Computed values

At the DFT-r2SCAN level, trigonal CeCuPH (#164) shows a volume of 15.2 Å³/atom. At the DFT-r2SCAN level, tetragonal LaPd2Au (#123) shows a volume of 19.5 Å³/atom. At the DFT-r2SCAN level, hexagonal LiTlSeO4 (#173) shows a volume of 16.4 Å³/atom. At the DFT-r2SCAN level, cubic Y12Ru6Bi (#204) shows a volume of 25.5 Å³/atom. Experiment gives Ag3Sn (Pmmn) a volume of 18.49 Å³/atom (diffraction). At the DFT-r2SCAN level, cubic Ag3Sn (#225) shows a volume of 19.0 Å³/atom. According to r²SCAN+U+rVV10, monoclinic CsGeVI6 (#5) has a volume of 45.0 Å³/atom. At the DFT-r2SCAN level, rhombohedral KAg2AlF6 (#148) shows a volume of 14.3 Å³/atom. At the DFT-r2SCAN level, hexagonal LaY2Co6 (#191) shows a volume of 18.3 Å³/atom. At the r²SCAN+rVV10 level, monoclinic trichlorosulfonium tetrachloroaluminate (#7) shows a volume of 27.2 Å³/atom. According to DFT-r2SCAN, orthorhombic Ta2CuAu (#25) has a volume of 16.3 Å³/atom. According to DFT-r2SCAN, rhombohedral Ba2CuAu6Si (#166) has a volume of 23.4 Å³/atom. According to DFT-r2SCAN, rhombohedral Ba2Pt6AsP (#166) has a volume of 21.0 Å³/atom. According to r²SCAN+rVV10, orthorhombic Fe2Se (#63) has a volume of 16.8 Å³/atom. Measurements on C5H8ClN3 (C2/m) find a volume of 9.72 Å³/atom (100 K, diffraction). According to r²SCAN+rVV10, C5H8ClN3 (C2/m) has a volume of 9.4 Å³/atom. According to DFT-r2SCAN, orthorhombic PdPtGa (#62) has a volume of 14.8 Å³/atom. According to DFT-r2SCAN, MgRhAs (P4/nmm) has a volume of 16.9 Å³/atom. At the DFT-r2SCAN level, trigonal dysprosium oxysulfide (#164) shows a volume of 16.3 Å³/atom. According to DFT-r2SCAN, BaSrPb2O6 (Pmc21) has a volume of 15.3 Å³/atom. At the r²SCAN+rVV10 level, monoclinic Cs4Rb3AgCl8 (#12) shows a volume of 35.8 Å³/atom. At the DFT-r2SCAN level, Sr3Pd7Sn2 (R-3m) shows a volume of 20.9 Å³/atom. At the r²SCAN+rVV10 level, C46H26Cl6 (P-1) shows a volume of 11.1 Å³/atom. According to DFT-r2SCAN, orthorhombic Au12In3Sn (#25) has a volume of 18.6 Å³/atom. At the DFT-r2SCAN level, tetragonal Ti4CoPd3 (#123) shows a volume of 14.9 Å³/atom. In the lab, Ca2AuN (Cmcm) shows a volume of 19.89 Å³/atom (diffraction). According to DFT-r2SCAN, Ca2AuN (R3m) has a volume of 20.1 Å³/atom.